[DFT-r2SCAN] Sc4MgMn (F-43m): net magnetic moment μ = 0.1 Bohr magnetons per atom
[DFT-r2SCAN] cubic InV2Ta (F-43m, no. 216): maximum local moment m_max = 2.01 Bohr magnetons, μ_0M_s = 0.01 T, magnitude of the spin polarization at the Fermi level = 21 %
[DFT-r2SCAN] tetragonal Ti2NiLaCa3N6 (I4mm, no. 107): G-modulus = 42 GPa, E-modulus = 113 GPa
[r2SCAN+rVV10] hexagonal WO2 (P6_3/mmc, no. 194): enthalpy of formation = -2.1 eV/atom; vs measured: WO2 (P21/c): formation enthalpy -589.9 kJ/mol
[DFT-r2SCAN] tetragonal Mn2NdSi2(001) surface (I4/mmm, no. 139): surface energy = 1.6 J/m^2
[DFT-r2SCAN] cubic MnNaSe2 (Fd-3m, no. 227): cell volume per atom = 21 Å³/atom
[DFT-r2SCAN] K4FeTe3 (P1): mass per unit volume = 3.28 g cm⁻³, decomposition energy (negative if stable) = 6 meV atom⁻¹, atomization energy per atom = 2.85 eV/atom, Fermi-level density of states = 0.14 per eV per atom
[DFT-r2SCAN] λ-Fe2W: cell volume per atom = 13 Å³/atom
[r2SCAN+rVV10] orthorhombic MgY2S4 (Cmmm, no. 65): enthalpy of formation = -2.1 eV/atom
[r2SCAN+rVV10] monoclinic SnBe2Ag2S5 (P2/m, no. 10): enthalpy of formation = -0.6 eV/atom
[DFT-HSE06] monoclinic CuTe2Cl (P2_1/c, no. 14): calculated energy gap = 1.1 eV; vs measured: optical gap 1.2 eV (single crystal, 298 K, spectral reflectance)
[r2SCAN+U+rVV10] FeSb3O6 (R3c): maximum local moment m_max = 4.00 Bohr magnetons, μ_0M_s = 0.00 T, energy by which FM order is favored over the best competing order = -9 meV per magnetic atom